Computed values

Task: estimate the r2SCAN result for MgCd3O4 (Amm2).
Answer: unit cell dimension a 3.513 Å, b-axis lattice constant 8.686 Å, c-axis lattice parameter 8.318 Å, ρ_calc 5.568 g cm⁻³ and avg. NN distance rNN 2.076 Å

Task: estimate the PBE result for rhombohedral GaInPAs (R3m).
Answer: unit cell dimension a 4.140 Å, c-axis lattice parameter 20.28 Å, ρ_calc 4.806 g cm⁻³ and avg. NN distance rNN 2.461 Å

Q: What does rev-vdW-DF2 give for WMoSe3Te (P3m1) (-0.8% biaxial strain in the (0001) plane)?
A: The unit cell dimension a is 3.334 Å, the c-axis lattice parameter is 13.35 Å, the ρ_calc is 8.328 g cm⁻³, the avg. NN distance rNN is 2.574 Å, the shortest W–neighbor distance in the first coordination shell is 2.544 Å and the distance from tungsten to the furthest atom in its first coordination sphere is 2.717 Å.

Task: estimate the r2SCAN result for monoclinic Nb3AsP2 (C2) (+1.6% biaxial strain in the (001) plane).
Answer: unit cell dimension a 4.855 Å, b-axis lattice constant 11.73 Å, c-axis lattice parameter 7.502 Å, ρ_calc 6.815 g cm⁻³, avg. NN distance rNN 2.551 Å and shortest P–neighbor distance in the first coordination shell 2.534 Å

Q: What does PBEsol give for CaCu5-type Co5Y (-0.75% uniaxial strain along [0001])?
A: The unit cell dimension a is 4.838 Å, the c-axis lattice parameter is 3.865 Å, the ρ_calc is 8.128 g cm⁻³, the avg. NN distance rNN is 2.453 Å, the shortest Y–neighbor distance in the first coordination shell is 2.793 Å and the distance from yttrium to the furthest atom in its first coordination sphere is 3.096 Å.
Experiment gives unstrained Co5Y (P6/mmm) a = 4.914, c = 3.982 Å (diffraction) and a density of 7.6 g/cm³ (X-ray density).

Q: What does r2SCAN give for CdZnSn2O6 (R3) (-0.5% uniaxial strain along [11-20])?
A: The unit cell dimension a is 5.415 Å, the c-axis lattice parameter is 14.49 Å, the ρ_calc is 6.949 g cm⁻³, the avg. NN distance rNN is 2.063 Å, the shortest Sn–neighbor distance in the first coordination shell is 2.034 Å and the distance from tin to the furthest atom in its first coordination sphere is 2.137 Å.

Q: What does PBEsol give for hexagonal CuSc2SiN4 (P-6m2)?
A: The unit cell dimension a is 3.351 Å, the c-axis lattice parameter is 9.401 Å, the ρ_calc is 4.315 g cm⁻³ and the avg. NN distance rNN is 1.941 Å.

Q: What does PBEsol give for orthorhombic GaIn2P2As (Imm2)?
A: The unit cell dimension a is 4.103 Å, the b-axis lattice constant is 12.27 Å, the c-axis lattice parameter is 5.816 Å, the ρ_calc is 4.948 g cm⁻³ and the avg. NN distance rNN is 2.437 Å.

Q: What does PBE give for hexagonal FeIr2NiC2 (iron iridium nickel carbide) (P-62m)?
A: The unit cell dimension a is 8.561 Å and the c-axis lattice parameter is 2.999 Å.

Task: estimate the PBE result for rhombohedral intermetallic Cs4Ni6AuPb2 (R-3m).
Answer: unit cell dimension a 6.514 Å and c-axis lattice parameter 29.71 Å

Q: What does PBE give for gamma-silicon nitride (Fd-3m) (at 16 GPa)?
A: The unit cell dimension a is 7.683 Å, the ρ_calc is 4.109 g cm⁻³, the avg. NN distance rNN is 1.790 Å, the shortest N–neighbor distance in the first coordination shell is 1.759 Å, the distance from nitrogen to the furthest atom in its first coordination sphere is 1.867 Å and the relative volume variation is -4.795 %.
In the lab, Si3N4 (spinel-type high-pressure modification, Fd-3m) shows a = 7.738 Å. In the lab, Si3N4 (γ, Fd-3m) at ambient pressure shows a density of 4 g/cm³.

Task: estimate the PBE+D3(BJ) result for InGa3Te4 (P3m1).
Answer: unit cell dimension a 4.133 Å, c-axis lattice parameter 33.51 Å, ρ_calc 5.589 g cm⁻³, avg. NN distance rNN 2.627 Å, shortest In–neighbor distance in the first coordination shell 2.608 Å and distance from indium to the furthest atom in its first coordination sphere 2.815 Å

Task: estimate the r2SCAN result for tetragonal TiAlPbLaO6 (P4_2/mmc) (-3% biaxial strain in the (001) plane).
Answer: unit cell dimension a 5.282 Å, c-axis lattice parameter 7.999 Å, ρ_calc 7.694 g cm⁻³, avg. NN distance rNN 2.037 Å, shortest Ti–neighbor distance in the first coordination shell 1.896 Å and distance from titanium to the furthest atom in its first coordination sphere 2.000 Å

Task: estimate the PBEsol result for monoclinic TaSrNO2 (C2/m).
Answer: unit cell dimension a 11.38 Å, b-axis lattice constant 8.000 Å, c-axis lattice parameter 5.731 Å, ρ_calc 8.006 g cm⁻³, avg. NN distance rNN 2.118 Å and conventional-cell β 90.18 degrees

Task: estimate the r2SCAN result for orthorhombic HfZrTi2Si4 (hafnium zirconium titanium silicide) (Pmmm) (at 5 GPa).
Answer: unit cell dimension a 3.728 Å, b-axis lattice constant 4.384 Å, c-axis lattice parameter 7.579 Å, ρ_calc 6.405 g cm⁻³, avg. NN distance rNN 2.622 Å and shortest Ti–neighbor distance in the first coordination shell 2.586 Å

Q: What does PBE+D3(BJ) give for trigonal W2S3Se (P3m1) (+1.2% biaxial strain in the (0001) plane)?
A: The unit cell dimension a is 3.223 Å, the c-axis lattice parameter is 12.24 Å, the ρ_calc is 8.186 g cm⁻³, the avg. NN distance rNN is 2.438 Å, the shortest Se–neighbor distance in the first coordination shell is 2.533 Å and the distance from selenium to the furthest atom in its first coordination sphere is 2.533 Å.

Task: estimate the PBE+D3(BJ) result for hexagonal WTaSe2Te2 (P-6m2).
Answer: unit cell dimension a 3.394 Å, c-axis lattice parameter 13.51 Å, ρ_calc 9.585 g cm⁻³, avg. NN distance rNN 2.671 Å, shortest Te–neighbor distance in the first coordination shell 2.783 Å and distance from tellurium to the furthest atom in its first coordination sphere 2.783 Å

Q: What does PBE+U give for orthorhombic Mn2PbO4 (manganese lead oxide) (Ama2)?
A: The unit cell dimension a is 8.172 Å, the b-axis lattice constant is 10.49 Å and the c-axis lattice parameter is 5.363 Å.

Task: estimate the PBE+U result for Ba4CrW2O12 (R-3m).
Answer: unit cell dimension a 5.740 Å and c-axis lattice parameter 28.19 Å

Task: estimate the PBEsol result for cubic Si7C (P-43m) (-1.6% biaxial strain in the (111) plane).
Answer: unit cell dimension a 5.121 Å, ρ_calc 2.580 g cm⁻³, avg. NN distance rNN 2.101 Å, shortest Si–neighbor distance in the first coordination shell 1.978 Å, distance from silicon to the furthest atom in its first coordination sphere 2.322 Å and strain perpendicular to the (111) plane 0.799 %

Q: What does rVV10 give for monoclinic SnZnS2 (tin zinc sulfide) (Pm)?
A: The unit cell dimension a is 4.440 Å, the b-axis lattice constant is 3.938 Å, the c-axis lattice parameter is 6.114 Å, the ρ_calc is 3.969 g cm⁻³, the avg. NN distance rNN is 2.395 Å and the conventional-cell β is 103.8 degrees.

Q: What does PBEsol give for monoclinic Bi2AuCuS4 (bismuth gold copper sulfide) (Pm) (-0.75% biaxial strain in the (001) plane)?
A: The unit cell dimension a is 6.337 Å, the b-axis lattice constant is 3.971 Å, the c-axis lattice parameter is 7.045 Å, the ρ_calc is 7.556 g cm⁻³, the avg. NN distance rNN is 2.448 Å and the shortest Bi–neighbor distance in the first coordination shell is 2.735 Å.

Task: estimate the PBEsol result for InAl3As2P2 (C2).
Answer: unit cell dimension a 12.63 Å, b-axis lattice constant 5.669 Å, c-axis lattice parameter 5.670 Å, ρ_calc 3.722 g cm⁻³, avg. NN distance rNN 2.412 Å and conventional-cell β 116.5 degrees

Task: estimate the PBEsol result for rhombohedral intermetallic Au4InBi (R3) (-4.5% biaxial strain in the (0001) plane).
Answer: unit cell dimension a 5.311 Å, c-axis lattice parameter 14.43 Å, ρ_calc 15.71 g cm⁻³, avg. NN distance rNN 2.821 Å and strain perpendicular to the (0001) plane 5.593 %